* orthorhombic BaTiO3: GLLB-SC (remark: doubtful) orientationally averaged effective hole mass (harmonic average) 1.560 m_e
* Ge4SSe3 (No. 6): rev-vdW-DF2 (remark: doubtful) orientationally averaged effective hole mass (harmonic average) 0.474 m_e
* LaYH2O4 (No. 6), 1/1 superlattice: GGA-PBE orientationally averaged effective hole mass (harmonic average) 2.175 m_e
* PbSiC2 (No. 186): GGA-PBE orientationally averaged effective hole mass (harmonic average) 0.267 m_e
* Ga3AlP2SbAs (No. 8), 1/1 superlattice: GGA-PBE orientationally averaged effective hole mass (harmonic average) 0.154 m_e
* AlInGaP2As (No. 25), 1/1 superlattice: GGA-PBE orientationally averaged effective hole mass (harmonic average) 0.191 m_e, G_VRH 39.09 GPa, Hill Young's modulus EH 98.25 GPa, ν_VRH 0.257, empirically predicted hardness HV 5.902 GPa, polycrystalline longitudinal elastic wave velocity vl 5.395 km s⁻¹
* LaYBr3Cl3 (No. 174), 1/1 superlattice: GGA-PBE orientationally averaged effective hole mass (harmonic average) 0.931 m_e
* Ca2TeSe (No. 129), 2/2 superlattice: GGA-PBEsol orientationally averaged effective hole mass (harmonic average) 0.328 m_e
* ZnSnO2 (No. 129), 2/2 superlattice: PBE+D3(BJ) orientationally averaged effective hole mass (harmonic average) 0.671 m_e
* InGaAl4P2As4 (No. 25), 1/1 superlattice: PBE+D3 orientationally averaged effective hole mass (harmonic average) 0.217 m_e
* ZnGeAsP (No. 24), 1/1 superlattice: GGA-PBE orientationally averaged effective hole mass (harmonic average) 0.101 m_e
* KAlF4 (No. 119): GGA-PBEsol orientationally averaged effective hole mass (harmonic average) 3.582 m_e
* wurtzite InP: LDA orientationally averaged effective hole mass (harmonic average) 0.145 m_e; vs measured: InP (P63mc): hole mass = 0.25 m_e (nanostructure, in the basal plane, magneto-photoluminescence up to 29 T)
* Zr2SiGeO8 (No. 82): GGA-PBEsol (remark: doubtful) orientationally averaged effective hole mass (harmonic average) 1.480 m_e
* Y2TaNbO8 (P-1), 2 + 2 superlattice: GGA-PBE orientationally averaged effective hole mass (harmonic average) 1.815 m_e
* Cd3SSe2 (Imm2): GGA-PBEsol orientationally averaged effective hole mass (harmonic average) 0.170 m_e
* GeZrO4 (No. 7): GGA-PBEsol (remark: doubtful) orientationally averaged effective hole mass (harmonic average) 3.040 m_e
* Mg3AsP (P3m1), 1 + 1 superlattice: GLLB-SC orientationally averaged effective hole mass (harmonic average) 0.320 m_e
* AlGaP2 (No. 115), 1/1 superlattice: GGA-PBE orientationally averaged effective hole mass (harmonic average) 0.277 m_e
* In2GaAlAs2P2 (No. 25), 1/1 superlattice: GLLB-SC orientationally averaged effective hole mass (harmonic average) 0.201 m_e
* Al3PSbAs (No. 25), 1/1 superlattice: r²SCAN orientationally averaged effective hole mass (harmonic average) 0.319 m_e
* 4H-ZnS (No. 186): GGA-PBE orientationally averaged effective hole mass (harmonic average) 0.399 m_e; vs measured: ZnS (phase not stated): hole mass = 0.59 m_e
* Sn2S3Te (No. 5): r²SCAN (remark: doubtful) orientationally averaged effective hole mass (harmonic average) 1.184 m_e
* Zn4TeSSe2 (No. 156), 1/1 superlattice: r²SCAN orientationally averaged effective hole mass (harmonic average) 0.314 m_e
* TlPbI3 (No. 63): r²SCAN (remark: doubtful) orientationally averaged effective hole mass (harmonic average) 0.758 m_e
* Ag4TiSe4 (No. 121): LDA orientationally averaged effective hole mass (harmonic average) 1.597 m_e
* tetragonal BaO2: GGA-PBEsol orientationally averaged effective hole mass (harmonic average) 2.834 m_e
* ScInAlN3 (P3m1): GGA-PBEsol orientationally averaged effective hole mass (harmonic average) 0.697 m_e
* CdMg3S4 (Cm): GGA-PBEsol orientationally averaged effective hole mass (harmonic average) 0.609 m_e
* Rb2Li2SeS (No. 99), 1/1 superlattice: r²SCAN orientationally averaged effective hole mass (harmonic average) 1.070 m_e
* K2SnGeSb2 (P3m1), 1 + 1 superlattice: TPSS (remark: doubtful: the gap is so narrow that the bands may be inverted) orientationally averaged effective hole mass (harmonic average) 0.299 m_e
* La2ScAlO6 (No. 123), 1/1 superlattice: mBJ (remark: doubtful) orientationally averaged effective hole mass (harmonic average) 0.824 m_e